SevenNet-l3i5 (machine-learned potential) gives NbRhCo<sub>2</sub> (P4/mmm) a shear modulus (Hill average) of 55.21 GPa, a Young's modulus (Hill average) of 152.1 GPa, an elastic constant C11 of 292.1 GPa, an elastic constant C12 of 179.2 GPa, an elastic constant C13 of 175.4 GPa and an elastic constant C33 of 234.1 GPa.
DFT (r2SCAN) predicts that ordered Mg<sub>0.25</sub>Zn<sub>0.75</sub>Te (Pm) has a lowest optical phonon at the zone centre (negative if imaginary) of 41.02 cm⁻¹, a mean electronic relative permittivity of 6.924 and a long-wavelength refractive index (mean over directions) of 2.631.
hybrid DFT (HSE06) gives ScPd<sub>2</sub>Cu (P4/mmm) a lowest optical phonon at the zone centre (negative if imaginary) of 137.1 cm⁻¹.
Stillinger-Weber (force field) predicts that hexagonal GaN (+2.4% uniaxial deformation along [1-100]) has a volume of 11.6 Å³/atom. Experiment gives unstrained GaN (P63mc) a volume of 11.52 Å³/atom (diffraction).
hybrid DFT (HSE06) predicts that Y2AlSi2 (Immm) (-1% biaxial strain in the (001) plane) has a lowest optical phonon at the zone centre (negative if imaginary) of 157.7 cm⁻¹.
DFT (PBEsol) predicts that Cu3AlNi2 (P3m1) has a volume of 11.5 Å³/atom.
hybrid DFT (HSE06) gives Li<sub>2</sub>ThGeSe<sub>2</sub>S<sub>2</sub> (P2/m) a highest zone-centre vibration of the computed cell of 304.4 cm⁻¹.
DFT (LDA) gives 1T-PdSe<sub>2</sub> (P-3m1) (shear strain of +0.75% between the [0001] and [1-100] directions) a lowest optical phonon at the zone centre (negative if imaginary) of 116.1 cm⁻¹.